Calculated properties

orthorhombic Ba2Ir2CoRhB4 (C222); SCAN+rVV10; volume: 17 A^3/atom
Sc4PAsBi2 (P2/m); DFT (r2SCAN); volume: 23 A^3/atom
DyRuAsO (P4/nmm); DFT-PBEsol; density of states within about 0.2 eV of the Fermi energy: 2.036 states/eV per atom; spin polarisation near the Fermi level: -87.59 %; maximum local spin moment: 4.737 μB; vs measured: DyRuAsO (Pmmn): ordered moment = 7.6 μB (for Dy, give or take 0.1, at 1.5 K, by neutron diffraction, on a polycrystal)
tetragonal Cu3Al (I4/mmm); DFT (LDA); density of states within about 0.2 eV of the Fermi energy: 0.301 states/eV per atom; mean carrier speed at the Fermi energy: 9.590 10⁵ m/s
Mg2CdTe3 (Cc); DFT-PBEsol; E_f: -0.7 eV atom⁻¹
ideal β-cristobalite GeO2 (Fd-3m); rigid-ion Morse (force field); volume: 21 A^3/atom; vs measured: GeO2 (P42/mnm): volume = 9.26 Å³/atom (diffraction)
orthorhombic MgCd2Zn2Se5 (Imm2); PET-OMat-S (machine-learned potential) (remark: without LO-TO splitting); highest phonon wavenumber at q = 0 (without LO–TO splitting): 305 cm⁻¹
RhCu2In (P4/mmm); DFT (r2SCAN); density of states within about 0.2 eV of the Fermi energy: 0.234 states/eV per atom; mean carrier speed at the Fermi energy: 6.905 10⁵ m/s; Drude plasma energy ħω_p averaged over directions: 4.806 eV; unscreened plasma energy in the basal plane: 5.242 eV; Drude plasma energy ħω_p along the c axis: 3.786 eV; ρ × λ (directional average): 16.53 10⁻¹⁶ Ω m²